| Compound | Space group | Case | Method | Remark | net magnetic moment μ [Bohr magnetons per atom] | experimental value |
|---|---|---|---|---|---|---|
| rhombohedral Mn2SSe2 | R-3m | - | LDA | - | 1.4 | - |
| γ′-Ni3Al | Pm-3m | -1% biaxial strain in the (001) plane | PBEsol | - | 0.2 | unstrained Ni3Al (L12, Pm-3m): saturation moment per atom = 0.0575 μB |
| Al2IrCrO8 | Cmmm | - | PBEsol | - | 0.2 | - |
| cubic Ti4Nb4Ta4CoCu3 | P-43m | - | HSE06 | doubtful: the cells may be in different spin or electronic states, so their differences needn't come from the stated change | 0.0 | - |
| Mn2Cu3Ge | P63/mmc | - | r²SCAN | not the ground state | 1.4 | - |
| cubic CrAl | Fd-3m | +3% (110) biaxial strain, out-of-plane dimension fixed | PBEsol | - | 0.0 | - |
| monoclinic Sr2OsZnO6 | C2/m | - | HSE06 | - | 0.2 | - |
| monoclinic Rb2TlTb3S6 | C2/m | 1 GPa | TASK | - | 1.5 | - |
| cubic MnS2 | Fd-3m | - | LDA (VWN) | - | 0.9 | - |
| tetragonal Fe2CoGe | P4/mmm | - | PBEsol | - | 1.3 | Fe2CoGe (F-43m): saturation moment per atom = 1.35 μB (polycrystal, 5 K, SQUID magnetometry at 5 T) |
| orthorhombic Hf4Fe3Co | Pmmm | - | LDA | - | 0.0 | - |
| tetragonal TiFe2Al | P4/mmm | - | r²SCAN | - | 0.2 | TiFe2Al (phase not stated): saturation moment per atom = 0.0275 μB (4.2 K) |